At the PET-OMAD-S (machine-learned potential) level, CuCdS2 (space group #12) shows a bulk modulus K of 57 GPa.

As measured, In0.5Ga0.5N (alloy, wurtzite, P63mc) has a band gap of 1.75 eV (film, 295 K, optical absorption). At the HSE06@PBE level, InGaN2 (space group #115) (+1.5% uniaxial strain along [001]) shows a theoretical VBM–CBM gap of 1.30 eV.